crystal & symmetry & case & method & cell volume per atom [Å3/atom] & experimental value \\
\hline
CoRu & P2/m & - & MACE-MPA-0 (machine-learned potential) & 12.5 & - \\
ScInAlN$_3$ & P3m1 & under biaxial strain of -0.75% in the (10-10) plane & MACE-MPA-0 (machine-learned potential) & 10.9 & - \\
SnSiO$_4$ & P2 & - & GGA-PBEsol & 14.7 & - \\
CdHgO$_2$ & P4/mmm & - & GGA-PBE & 14.3 & CdHgO2 (C2/m): volume 15.04 Å³/atom (diffraction) \\
Sn7Si5 & P3m1 & +1.2% uniaxial strain along [11-20] & GGA-PBEsol & 28.1 & - \\
In$_3$GaS$_6$ & R3 & +0.75% axial strain in the [11-20] direction & GGA-PBE & 21.9 & - \\
Hf$_2$TiO$_6$ & P-3m1 & 10 GPa & CHGNet 0.3.0 (machine-learned potential) & 10.0 & - \\
hafnium titanate (HfTiO$_4$) & C2/m & under biaxial strain of -2.4% in the (001) plane & MACE-MPA-0 (machine-learned potential) & 12.7 & - \\
TaMo$_3$As$_4$ & P-6m2 & - & GGA-PBE & 16.7 & - \\
SnZrTi$_2$O$_8$ & P-4m2 & - & MACE-MPA-0 (machine-learned potential) & 11.1 & - \\
LaRu$_3$Si$_2$ & P6/mmm & - & GGA-PBE & 17.0 & LaRu3Si2 (P63/m): volume 16.55 Å³/atom (diffraction) \\
niobium dioxide (NbO$_2$) & C2/m & under biaxial strain of -1.2% in the (100) plane & r²SCAN & 13.4 & unstrained NbO2 (I41/a): volume 11.72 Å³/atom (diffraction) \\